DFT results

When K2AuBi intermetallic (Cmcm, #63) is calculated with LDA, the shear modulus (Hill average) is 8.52 GPa, the Young's modulus (Hill average) is 22.46 GPa, the Poisson's ratio (Hill average) is 0.318, the longitudinal speed of sound in a polycrystal is 2.255 km/s and the transverse speed of sound in a polycrystal is 1.165 km/s.
When altaite (PbTe) is calculated with PET-OMAD-S (machine-learned potential), the shear modulus (Hill average) is 19.82 GPa, the Young's modulus (Hill average) is 50.95 GPa, the elastic constant C11 is 114.9 GPa, the elastic constant C12 is 1.93 GPa, the elastic constant C44 is 8.03 GPa and the Poisson's ratio (Hill average) is 0.285. When it is measured, the shear modulus is 22.6 GPa, the Young's modulus is 56 GPa (cubic, polycrystal, 293 K), the C11 is 107.95 GPa (altaite, 298 K), the C12 is 7.64 GPa (altaite, 298 K), the C44 is 13 GPa (rock salt, 300 K) and the Poisson's ratio is 0.256 (isotropic average of measured elastic constants).
We ran MACE-MPA-0 (machine-learned potential) on W2Mn3CoGa2 intermetallic (I4mm, #107) and found that its shear modulus (Hill average) is 74.32 GPa, its Young's modulus (Hill average) is 192.3 GPa, its highest zone-centre vibration of the computed cell is 217.9 cm⁻¹, its Poisson's ratio (Hill average) is 0.294, its longitudinal speed of sound in a polycrystal is 4.657 km/s and its transverse speed of sound in a polycrystal is 2.517 km/s.
When the magnesium cadmium beryllium telluride MgCdBe4Te6 (P3m1, #156) is calculated with SevenNet-0 (machine-learned potential), the shear modulus (Hill average) is 14.21 GPa, the Young's modulus (Hill average) is 38.59 GPa, the elastic constant C11 is 64.02 GPa, the elastic constant C12 is 34.33 GPa, the elastic constant C13 is 31.45 GPa and the elastic constant C33 is 88.62 GPa.
We ran r2SCAN on the lanthanum platinum oxide LaPtO4 (P-1, #2) and found that its shear modulus (Hill average) is 32.65 GPa, its Young's modulus (Hill average) is 87.98 GPa, its Poisson's ratio (Hill average) is 0.347, its longitudinal speed of sound in a polycrystal is 4.272 km/s, its transverse speed of sound in a polycrystal is 2.066 km/s and its elastic Debye temperature is 284.2 K.
When Cu2Rh3Al5 (P4/mmm) is calculated with MACE-MPA-0 (machine-learned potential), the shear modulus (Hill average) is 72.72 GPa, the Young's modulus (Hill average) is 189.8 GPa, the elastic constant C11 is 219.3 GPa, the elastic constant C12 is 130.4 GPa, the elastic constant C13 is 130.8 GPa and the elastic constant C33 is 240.1 GPa.
When Al5P3Sb2 (R3m, #160) is calculated with PBEsol, the shear modulus (Hill average) is 36.86 GPa, the Young's modulus (Hill average) is 93.91 GPa, the elastic constant C11 is 124.1 GPa, the elastic constant C12 is 43.11 GPa and the elastic constant C13 is 37.44 GPa.
When Sc6AsP2Se3 (C2/m, #12) is calculated with PET-MAD-S 1.6 (machine-learned potential), the shear modulus (Hill average) is 54.77 GPa, the Young's modulus (Hill average) is 135.7 GPa, the highest zone-centre vibration of the computed cell is 287.0 cm⁻¹, the energy of mixing from Sc2AsSe and Sc2PSe in the P4/mmm structure is -1.271 meV/atom, the Poisson's ratio (Hill average) is 0.239 and the longitudinal speed of sound in a polycrystal is 5.960 km/s.
When Cd2Zn2STeSe2 (Amm2) is calculated with PBEsol, the shear modulus (Hill average) is 20.41 GPa, the Young's modulus (Hill average) is 54.58 GPa, the highest zone-centre vibration of the computed cell is 273.1 cm⁻¹, the energy of mixing from Cd2Zn2STe3 and Cd2Zn2SSe3 in the Amm2 structure is 13.47 meV/atom, the Poisson's ratio (Hill average) is 0.337 and the longitudinal speed of sound in a polycrystal is 3.901 km/s.
When Al2ZrTi intermetallic (P4mm, #99) is calculated with PET-OMAD-S (machine-learned potential), the shear modulus (Hill average) is 30.26 GPa, the Young's modulus (Hill average) is 82.31 GPa, the elastic constant C11 is 129.7 GPa, the elastic constant C12 is 68.07 GPa, the elastic constant C13 is 92.38 GPa and the elastic constant C33 is 121.4 GPa.
When the indium gallium antimonide InGa3Sb4 (Pmm2, #25) is calculated with PBEsol, the shear modulus (Hill average) is 26.11 GPa, the Young's modulus (Hill average) is 66.42 GPa, the Poisson's ratio (Hill average) is 0.272, the Vickers hardness (empirical estimate) is 3.943 GPa, the longitudinal speed of sound in a polycrystal is 3.855 km/s and the transverse speed of sound in a polycrystal is 2.158 km/s.
When the lithium barium zinc fluoride LiBaZnF6 (P312, #149) is calculated with PET-MAD-S 1.6 (machine-learned potential), the shear modulus (Hill average) is 18.49 GPa, the Young's modulus (Hill average) is 49.29 GPa, the elastic constant C11 is 73.78 GPa, the elastic constant C12 is 37.70 GPa, the elastic constant C13 is 34.45 GPa and the elastic constant C33 is 81.91 GPa.
We ran MACE-MPA-0 (machine-learned potential) on Sn6S2Se3Te (P2/m, #10) and found that its shear modulus (Hill average) is 19.69 GPa, its Young's modulus (Hill average) is 51.92 GPa, its Poisson's ratio (Hill average) is 0.319, its longitudinal speed of sound in a polycrystal is 3.598 km/s, its transverse speed of sound in a polycrystal is 1.856 km/s and its elastic Debye temperature is 204.7 K.
When Sr8RuPt3 (Pm-3m) is calculated with MACE-MPA-0 (machine-learned potential), the shear modulus (Hill average) is 13.08 GPa, the Young's modulus (Hill average) is 34.40 GPa, the elastic constant C11 is 72.37 GPa, the elastic constant C12 is 10.17 GPa, the elastic constant C44 is 6.67 GPa and the Poisson's ratio (Hill average) is 0.315.
When AlSbSiSe (P3m1, #156) is calculated with MACE-MPA-0+D3(BJ) (machine-learned potential), the shear modulus (Hill average) is 13.72 GPa, the Young's modulus (Hill average) is 34.61 GPa, the elastic constant C11 is 76.39 GPa, the elastic constant C12 is 23.22 GPa, the elastic constant C13 is 13.04 GPa and the elastic constant C33 is 19.00 GPa.
When Ni2Nd2GeSi (P-6m2, #187) is calculated with PET-OMat-S (machine-learned potential), the shear modulus (Hill average) is 31.11 GPa, the Young's modulus (Hill average) is 83.84 GPa, the elastic constant C11 is 142.7 GPa, the elastic constant C12 is 92.97 GPa, the elastic constant C13 is 64.85 GPa and the elastic constant C33 is 110.8 GPa.
We ran PBEsol on CsKHgSe2 (I-4m2) and found that its shear modulus (Hill average) is 4.73 GPa, its Young's modulus (Hill average) is 12.99 GPa, its elastic constant C11 is 33.37 GPa, its elastic constant C12 is 19.00 GPa, its elastic constant C13 is 10.30 GPa and its elastic constant C33 is 18.85 GPa.
We ran rigid-ion Morse (force field) on BaCa2O3 (Immm) and found that its shear modulus (Hill average) is 45.13 GPa, its Young's modulus (Hill average) is 115.1 GPa, its Poisson's ratio (Hill average) is 0.276, its longitudinal speed of sound in a polycrystal is 5.611 km/s, its transverse speed of sound in a polycrystal is 3.123 km/s and its elastic Debye temperature is 412.0 K.
When Ga2Al3N4P (Imm2, #44) is calculated with PBEsol, the shear modulus (Hill average) is 89.79 GPa, the Young's modulus (Hill average) is 226.8 GPa, the highest zone-centre vibration of the computed cell is 726.8 cm⁻¹, the energy of mixing from Al5N4P and Ga5N4P in the Imm2 structure is -7.549 meV/atom, the Poisson's ratio (Hill average) is 0.263 and the Vickers hardness (empirical estimate) is 13.56 GPa.
We ran PET-OMat-S (machine-learned potential) on PrAgGa2Al intermetallic (I-4m2, #119) and found that its shear modulus (Hill average) is 43.53 GPa, its Young's modulus (Hill average) is 109.5 GPa, its elastic constant C11 is 123.8 GPa, its elastic constant C12 is 38.57 GPa, its elastic constant C13 is 55.60 GPa and its elastic constant C33 is 135.6 GPa.
When tetragonal SiS2 (I-42d, #122) is calculated with r2SCAN, the shear modulus (Hill average) is 22.09 GPa, the Young's modulus (Hill average) is 53.32 GPa, the elastic constant C11 is 59.62 GPa, the elastic constant C12 is -2.38 GPa, the elastic constant C13 is 29.51 GPa and the elastic constant C33 is 55.69 GPa.
We ran MACE-MPA-0 (machine-learned potential) on the europium palladium copper phosphide Eu2PdCuP2 (P-6m2, #187) and found that its shear modulus (Hill average) is 36.55 GPa, its Young's modulus (Hill average) is 93.93 GPa, its elastic constant C11 is 149.0 GPa, its elastic constant C12 is 64.76 GPa, its elastic constant C13 is 43.11 GPa and its elastic constant C33 is 87.19 GPa.
When Sn5Ge4C3 (Cm, #8) is calculated with PET-OMat-S (machine-learned potential), the shear modulus (Hill average) is 18.95 GPa, the Young's modulus (Hill average) is 50.00 GPa, the Poisson's ratio (Hill average) is 0.320, the longitudinal speed of sound in a polycrystal is 3.464 km/s, the transverse speed of sound in a polycrystal is 1.784 km/s and the elastic Debye temperature is 214.3 K.
When SnBaSb2O8 (P-3m1, #164) is calculated with PBEsol, the shear modulus (Hill average) is 19.72 GPa, the Young's modulus (Hill average) is 53.34 GPa, the elastic constant C11 is 118.2 GPa, the elastic constant C12 is 71.03 GPa, the elastic constant C13 is 25.74 GPa and the elastic constant C33 is 84.66 GPa.
We ran PET-OMat-S (machine-learned potential) on Ca2Co2AgAuGe4 (C222) (remark: not the ground state) and found that its shear modulus (Hill average) is 30.11 GPa, its Young's modulus (Hill average) is 79.73 GPa, its highest zone-centre vibration of the computed cell is 227.3 cm⁻¹, its energy of mixing from CaCoAuGe2 and CaCoAgGe2 in the I-4m2 structure is -0.263 meV/atom, its Poisson's ratio (Hill average) is 0.324 and its longitudinal speed of sound in a polycrystal is 4.061 km/s.
We ran PET-OMat-S (machine-learned potential) on SnAg2Se2Te (Cmc2_1, #36) and found that its shear modulus (Hill average) is 12.65 GPa, its Young's modulus (Hill average) is 34.30 GPa, its Poisson's ratio (Hill average) is 0.355, its longitudinal speed of sound in a polycrystal is 3.171 km/s, its transverse speed of sound in a polycrystal is 1.502 km/s and its elastic Debye temperature is 160.8 K.
When Mg2CdS2Se (Imm2, #44) is calculated with PET-OMat-S (machine-learned potential), the shear modulus (Hill average) is 17.62 GPa, the Young's modulus (Hill average) is 47.32 GPa, the Poisson's ratio (Hill average) is 0.343, the longitudinal speed of sound in a polycrystal is 4.699 km/s, the transverse speed of sound in a polycrystal is 2.299 km/s and the elastic Debye temperature is 262.1 K.
We ran rVV10 on ScSb3Se2Te4 (Pm, #6) and found that its shear modulus (Hill average) is 18.59 GPa, its Young's modulus (Hill average) is 46.59 GPa and its Poisson's ratio (Hill average) is 0.253.
When HfTi2V6Mn3 (Immm) is calculated with PET-OMat-S (machine-learned potential), the shear modulus (Hill average) is 61.50 GPa, the Young's modulus (Hill average) is 164.9 GPa, the highest zone-centre vibration of the computed cell is 306.6 cm⁻¹, the energy of mixing from TiV2Mn and HfV2Mn in the Immm structure is 3.502 meV/atom, the Poisson's ratio (Hill average) is 0.340 and the longitudinal speed of sound in a polycrystal is 5.840 km/s.
We ran PBEsol on Al2In2SbAs3 (Cm, #8) and found that its shear modulus (Hill average) is 30.00 GPa, its Young's modulus (Hill average) is 76.90 GPa, its Poisson's ratio (Hill average) is 0.282, its Vickers hardness (empirical estimate) is 4.529 GPa and its longitudinal speed of sound in a polycrystal is 4.499 km/s.
When BaPt2Cd intermetallic (R-3m, #166) is calculated with PET-OMat-S (machine-learned potential), the shear modulus (Hill average) is 23.54 GPa, the Young's modulus (Hill average) is 61.52 GPa, the elastic constant C11 is 129.9 GPa, the elastic constant C12 is 63.19 GPa, the elastic constant C13 is 10.23 GPa and the elastic constant C33 is 82.27 GPa.
When Y3In2Ag (P-3m1) is calculated with PET-OMAD-S (machine-learned potential), the shear modulus (Hill average) is 13.59 GPa, the Young's modulus (Hill average) is 37.94 GPa, the highest zone-centre vibration of the computed cell is 161.3 cm⁻¹, the energy of mixing from YAg and YIn in the Pm-3m structure is 13.99 meV/atom, the Poisson's ratio (Hill average) is 0.396 and the longitudinal speed of sound in a polycrystal is 3.417 km/s.